TiVO4 (space group I-4m2, #119), (001)-plane biaxial strain: +3.6% / PBE / volume: 12 Å³ per atom
defect chalcopyrite cadmium gallium telluride / PBE+D3 / volume: 33 Å³ per atom [expt.: volume 31.32 Å³/atom (diffraction)]